DFT results

| formula | space group | system | functional | remark | result | experiment |
|---|---|---|---|---|---|---|
| W2Se3Te | P-6m2 | neutral Se interstitial, 48-atom cell | DFT-HSE06 | - | computed maximum bandgap in the neighbourhood of the Fermi energy 0.915 eV; computed electronic gap between occupied and empty levels 0.915 eV | - |
| Ca4 Ir1 O6 | No. 167 | - | DFT-PBEsol | - | computed maximum bandgap in the neighbourhood of the Fermi energy 2.499 eV; computed electronic gap between occupied and empty levels 0.000 eV | - |
| Cd1 Pb2 Se1 Te2 | No. 156 | sulfur atom occupying a tellurium lattice site (S(Te)) (next to 6 Pb), 1-in-8 replacement | HISS+SOC | doubtful: this method may have relaxed the cell to another structure than the given one | computed maximum bandgap in the neighbourhood of the Fermi energy 0.705 eV; computed electronic gap between occupied and empty levels 0.705 eV | - |
| Pb6S2Se3Te | P3m1 | neutral Se-on-S antisite (site 1 of 2), 36-atom cell | DFT-HSE06 | - | computed maximum bandgap in the neighbourhood of the Fermi energy 0.851 eV; computed electronic gap between occupied and empty levels 0.851 eV | - |
| Ag1 O2 Rb1 | No. 47 | nitrogen atom occupying an oxygen lattice site (N(O)), 1-in-16 replacement | r2SCAN+D4 | - | computed maximum bandgap in the neighbourhood of the Fermi energy 1.073 eV; computed electronic gap between occupied and empty levels 1.073 eV | - |
| PH4I | P4/nmm | - | HSE06+D3(BJ) | - | computed maximum bandgap in the neighbourhood of the Fermi energy 4.830 eV; computed electronic gap between occupied and empty levels 4.830 eV | - |
| ilmenite-type ZnTiO3 | R-3 | - | DD-r2SCANH | - | computed maximum bandgap in the neighbourhood of the Fermi energy 5.359 eV; computed electronic gap between occupied and empty levels 5.359 eV | band gap = 3.1 eV |
| Br6 Ge2 Pb1 | - | neutral bromine-site vacancy (V(Br)) (next to 2 Ge and 1 Pb) in a sheet, cell size N_atoms = 27 | DFT-HSE06 | - | computed maximum bandgap in the neighbourhood of the Fermi energy 1.663 eV; maximum atom-resolved spin moment 0.150 μ_B | - |
| Mg3 N8 Si4 Zn1 | No. 1 | oxygen atom occupying a nitrogen lattice site (O(N)) (site 2 of 8), x_O = 12.5% | mBJ | - | computed maximum bandgap in the neighbourhood of the Fermi energy 3.413 eV; computed electronic gap between occupied and empty levels 0.000 eV | - |
| Te1 Zn1 | - | tungsten atom occupying a zinc lattice site (W(Zn)), 1-in-16 replacement | DFT-r2SCAN | doubtful | computed maximum bandgap in the neighbourhood of the Fermi energy 1.163 eV | undoped Te1 Zn1 (F-43m): band gap = 2.26 eV |
| Cl3 Fr1 Tl1 | No. 148 | indium atom occupying a thallium lattice site (In(Tl)) (site 1 of 2), 1-in-6 replacement | DFT-HSE06 | - | computed maximum bandgap in the neighbourhood of the Fermi energy 2.401 eV; computed electronic gap between occupied and empty levels 2.401 eV | - |
| ilmenite CdSnO3 | No. 148 | silicon atom occupying a tin lattice site (Si(Sn)), 1-in-8 replacement | DFT-r2SCAN | - | computed maximum bandgap in the neighbourhood of the Fermi energy 1.781 eV; computed electronic gap between occupied and empty levels 1.781 eV | undoped CdSnO3 (ilmenite, R-3): band gap = 3.07 eV |
| chalcopyrite AgAlS2 | I-42d | - | HSEsol | - | computed maximum bandgap in the neighbourhood of the Fermi energy 3.039 eV; computed electronic gap between occupied and empty levels 3.039 eV | band gap = 3.13 eV (single crystal, room-temperature gap) |
| Hg2Zn5Te7 | Cm | Al substituting for Zn (site 3 of 5), 20% Al | DFT-HSE06 | - | computed maximum bandgap in the neighbourhood of the Fermi energy 1.072 eV; computed electronic gap between occupied and empty levels 0.000 eV | - |
| kesterite Cu2ZnGeTe4 | - | palladium atom occupying a copper lattice site (Pd(Cu)) (site 2 of 2), 1-in-8 replacement | DFT-HSE06 | - | computed maximum bandgap in the neighbourhood of the Fermi energy 0.274 eV; computed electronic gap between occupied and empty levels 0.000 eV | - |
| Ga2Al4P3As3 | Pm | - | MS2 | - | computed maximum bandgap in the neighbourhood of the Fermi energy 1.597 eV; computed electronic gap between occupied and empty levels 1.597 eV | - |
| O6 Os1 Ra2 Y1 | No. 225 | potassium atom occupying a radium lattice site (K(Ra)), 1-in-8 replacement | r2SCAN+D3(BJ)-ATM | not the ground state | computed maximum bandgap in the neighbourhood of the Fermi energy 0.457 eV; computed electronic gap between occupied and empty levels 0.000 eV | - |
| Al1 F5 K1 Rb1 | No. 47 | neutral potassium-site vacancy (V(K)), cell size N_atoms = 32 | DD-PBE0 | - | computed maximum bandgap in the neighbourhood of the Fermi energy 10.44 eV; computed electronic gap between occupied and empty levels 0.184 eV; total spin moment ms of the cell 1 μ_B; maximum atom-resolved spin moment 0.090 μ_B | - |
| In3 N1 P2 | No. 8 | neutral indium-site vacancy (V(In)) (site 4 of 6), cell size N_atoms = 36 | DFT-HSE06 | - | computed maximum bandgap in the neighbourhood of the Fermi energy 0.408 eV; computed electronic gap between occupied and empty levels 0.000 eV | - |
| ZrTi2SnS8 | P3m1 | Se substituting for S (site 2 of 8), 1 in 24 | r2SCAN+D3(BJ) | - | computed maximum bandgap in the neighbourhood of the Fermi energy 0.591 eV; computed electronic gap between occupied and empty levels 0.591 eV | - |
| ilmenite-type ZnSiO3 | - | - | DFT-HSE06 | - | computed maximum bandgap in the neighbourhood of the Fermi energy 5.929 eV; computed electronic gap between occupied and empty levels 5.929 eV | - |
| BGe5N8 | P1 | close pair | DFT-HSE06 | doubtful: the moment doesn't fit the electron count, so bands are partly filled on this k-mesh | computed maximum bandgap in the neighbourhood of the Fermi energy 2.542 eV; computed electronic gap between occupied and empty levels 0.000 eV; total spin moment ms of the cell 1 μ_B; maximum atom-resolved spin moment 0.592 μ_B | - |
| Bi3 P1 S3 | No. 11 | neutral bismuth-on-phosphorus antisite (Bi(P)), cell size N_atoms = 28 | DFT-r2SCAN | - | computed maximum bandgap in the neighbourhood of the Fermi energy 0.693 eV; computed electronic gap between occupied and empty levels 0.693 eV | - |
| Cd3ZnSe2Te2 | Pm | In substituting for Cd (site 2 of 3), 1 in 12 | BEEF-vdW | doubtful | computed maximum bandgap in the neighbourhood of the Fermi energy 0.238 eV | - |